Computed values

DFT-HSE06 gives Ba2CoZnN (P4/mmm) a cell volume per atom of 24 Å³ per atom. DFT (LDA) predicts that ordered Hf0.5Ti1.5MoPt (I4mm) (+2.4% biaxial strain in the (110) plane) has a D(E) averaged from about 0.2 eV below to about 0.2 eV above E_F of 0.657 states/eV per atom. MACE-MPA-0 (machine-learned potential) predicts that Sr2ZnAsSb (P2_1/m) has a formation enthalpy of -0.9 eV/atom. DFT-HSE06 predicts that MnP-type PdSi has a lowest zone-center optical phonon frequency (negative if imaginary) of 91.99 cm^-1. PET-MAD-S 1.6 (machine-learned potential) gives SrInAlTe4 (P4/nbm) a single-crystal elastic constant C44 of 14.54 GPa, a Poisson's ratio (Voigt–Reuss–Hill average) of 0.256, a longitudinal sound speed in the polycrystalline material of 3.003 km s⁻¹, a transverse sound velocity v_t of the polycrystalline aggregate of 1.719 km s⁻¹ and a Debye temperature (elastic) of 173.0 K. DFT-PBEsol gives BaPtSn3 (I4mm) a D(E) averaged from about 0.2 eV below to about 0.2 eV above E_F of 0.337 states/eV per atom, a ħω_p (directional average) of 4.227 eV, a Drude plasma frequency for light polarized in the basal plane of 4.470 eV, a c-axis Drude plasma frequency of 3.692 eV, a direction-averaged ρλ of 21.03 10⁻¹⁶ Ω m² and a basal-plane ρλ of 19.30 10⁻¹⁶ Ω m². MACE-MPA-0 (machine-learned potential) gives cadmium tin oxide (Cd2SnO4) (Pbam) (+2.4% biaxial strain in the (100) plane) a cell volume per atom of 14 Å³ per atom. In the lab, unstrained Cd2SnO4 (Pbam) shows a volume of 12.51 Å³/atom (diffraction). PET-OMat-S (machine-learned potential) gives ordered In0.5Ga0.5Sb0.25As0.75 (P3m1) a lowest zone-center optical phonon frequency (negative if imaginary) of 30.91 cm^-1, an average lattice thermal conductivity at 300 K of 11.20 W m⁻¹ K⁻¹, a 300 K lattice thermal conductivity (LTC) transverse to the c axis of 12.12 W m⁻¹ K⁻¹, a c-axis lattice thermal conductivity at 300 K of 9.367 W m⁻¹ K⁻¹ and a Tr(κ_L)/3 at 300 K with zero isotopic mass variance of 11.27 W m⁻¹ K⁻¹.